First-principles data

Compound & Symmetry & Case & Theory & Result & measured \\
\hline
CdInAlGeP$_{4}$ & I$\bar{4}$ & - & HSE06 hybrid DFT & calculated direct band gap 1.77 eV; calculated E$_{g}$^SOC 1.74 eV; mass density 4.13 g/cm3; E$_{hull}$ (compound itself excluded from the hull) 12 meV atom⁻¹ & - \\
MgAl$_{2}$Si$_{10}$O$_{24}$ & Cm & - & HSE06 hybrid DFT & calculated direct band gap 6.65 eV & - \\
BiAlB$_{2}$O$_{6}$ & C2/c & - & HSE06 hybrid DFT & calculated direct band gap 4.99 eV & - \\
SrSn3F12 & P21 & - & HSE06 hybrid DFT & calculated direct band gap 4.91 eV; calculated E$_{g}$^SOC 4.87 eV & - \\
Cs$_{2}$RbAl$_{2}$AsSe$_{3}$ & P2$_{1}$2$_{1}$2$_{1}$ & - & HSE06 hybrid DFT & calculated direct band gap 2.48 eV; calculated E$_{g}$^SOC 2.48 eV & - \\
LiSc$_{2}$Ti$_{2}$N$_{5}$ & P$\bar{1}$ & - & HSE06 hybrid DFT & calculated direct band gap 1.89 eV; mass density 4.30 g/cm3; E$_{hull}$ (compound itself excluded from the hull) 16 meV atom⁻¹ & - \\
Li$_{2}$GeO$_{3}$ & Cmc2$_{1}$ & - & HSE06 hybrid DFT & calculated direct band gap 5.72 eV & optical gap = 6.0 eV \\
BeAlPTe & R3m & - & HSE06+D3 & calculated direct band gap 3.32 eV; calculated E$_{g}$^SOC 1.93 eV; mass density 3.93 g/cm3; E$_{hull}$ (compound itself excluded from the hull) 20 meV atom⁻¹ & - \\
Cu$_{2}$Zn$_{5}$BeAl$_{2}$Se$_{4}$S$_{6}$ & C222 & - & HSE06 hybrid DFT & calculated direct band gap 2.88 eV; mass density 4.25 g/cm3; E$_{hull}$ (compound itself excluded from the hull) 28 meV atom⁻¹ & - \\
TaIrSi & F-43m & - & r²SCANh & calculated direct band gap 2.27 eV; calculated E$_{g}$^SOC 1.45 eV; mass density 12.95 g/cm3; E$_{hull}$ (compound itself excluded from the hull) 41 meV atom⁻¹ & - \\
Sr$_{2}$Pb$_{6}$La$_{4}$V$_{5}$S$_{22}$ & P$\bar{1}$ & - & HSE06 hybrid DFT & calculated direct band gap 0.79 eV & - \\
Ba4Pd2SnO8 & Immm & - & HSE06 hybrid DFT & calculated direct band gap 2.10 eV; calculated E$_{g}$^SOC 1.57 eV; mass density 6.96 g/cm3; E$_{hull}$ (compound itself excluded from the hull) 44 meV atom⁻¹ & - \\
CoGaAl$_{2}$O$_{6}$ & Cm & - & HSE06 hybrid DFT & calculated direct band gap 4.37 eV; calculated E$_{g}$^SOC 4.05 eV & - \\
Cu$_{2}$CdSiSe$_{2}$S$_{2}$ & C2 & - & HSE06 hybrid DFT & calculated direct band gap 1.88 eV; calculated E$_{g}$^SOC 1.85 eV & - \\
Y3InSe5 & P2/m & - & HSE06 hybrid DFT & calculated direct band gap 1.19 eV & - \\
MgGe$_{2}$O$_{5}$ & Cmcm & - & HSE06 hybrid DFT & calculated direct band gap 4.57 eV; mass density 4.92 g/cm3; E$_{hull}$ (compound itself excluded from the hull) 83 meV atom⁻¹ & - \\
Na$_{2}$O & Fm$\bar{3}$m & - & HSE06 hybrid DFT & calculated direct band gap 3.59 eV & - \\
CsK7Si8 & Pa-3 & no spin & r²SCAN+rVV10 & calculated direct band gap 1.99 eV & - \\
trirutile-type NiTa$_{2}$O$_{6}$ & - & - & HSE06 hybrid DFT & calculated direct band gap 4.52 eV; mass density 8.43 g/cm3; E$_{hull}$ (compound itself excluded from the hull) -35 meV atom⁻¹ & - \\
Ca$_{2}$Mo$_{3}$O$_{8}$ & R$\bar{3}$m & - & HSE06 hybrid DFT & calculated direct band gap 2.17 eV; mass density 5.15 g/cm3; E$_{hull}$ (compound itself excluded from the hull) 9 meV atom⁻¹ & - \\
Ac$_{2}$GaN$_{3}$ & C2/c & - & HSE06 hybrid DFT & calculated direct band gap 2.73 eV; calculated E$_{g}$^SOC 2.58 eV & - \\
KSr$_{7}$V$_{4}$O$_{16}$TeI & P1 & - & HSEsol & calculated direct band gap 2.90 eV; mass density 4.16 g/cm3; E$_{hull}$ (compound itself excluded from the hull) 65 meV atom⁻¹ & - \\
PbThO$_{3}$ & P4/nmm & - & HSE06 hybrid DFT & calculated direct band gap 3.43 eV; calculated E$_{g}$^SOC 3.09 eV; mass density 9.17 g/cm3; E$_{hull}$ (compound itself excluded from the hull) 22 meV atom⁻¹ & - \\
LaBS$_{3}$ & Pna2$_{1}$ & - & HSE06 hybrid DFT & calculated direct band gap 3.49 eV & band gap = 2.9 eV (powder, diffuse reflectance) \\
BeCdSi$_{2}$As$_{4}$ & I$\bar{4}$ & - & HSE06 hybrid DFT & calculated direct band gap 1.83 eV & - \\
BaPbSb$_{2}$(PO$_{4}$)$_{4}$(P$_{2}$O$_{7}$) & P3 & - & HSE06 hybrid DFT & calculated direct band gap 2.36 eV; calculated E$_{g}$^SOC 2.19 eV & - \\
Ba$_{4}$CrTiS$_{8}$ & Pmc2$_{1}$ & - & HSE06 hybrid DFT & calculated direct band gap 1.91 eV; calculated E$_{g}$^SOC 1.90 eV & - \\
Cs2BeAlTiO4(AsO4) & Pc & - & HSE06 hybrid DFT & calculated direct band gap 5.15 eV; mass density 3.83 g/cm3 & - \\
ZnBe$_{3}$Se$_{4}$ & Pmm2 & - & HSE06 hybrid DFT & calculated direct band gap 3.35 eV & - \\
CaMgTe2 & I-42d & - & HSE06 hybrid DFT & calculated direct band gap 3.53 eV; calculated E$_{g}$^SOC 3.29 eV; mass density 3.42 g/cm3; E$_{hull}$ (compound itself excluded from the hull) 144 meV atom⁻¹ & - \\
MnBe$_{2}$P$_{2}$ & P$\bar{3}$m1 & - & r²SCANh & calculated direct band gap 1.90 eV; mass density 3.21 g/cm3; E$_{hull}$ (compound itself excluded from the hull) -53 meV atom⁻¹ & - \\
Ga$_{2}$SiSe$_{4}$ & I222 & - & HSE06 hybrid DFT & calculated direct band gap 2.79 eV & - \\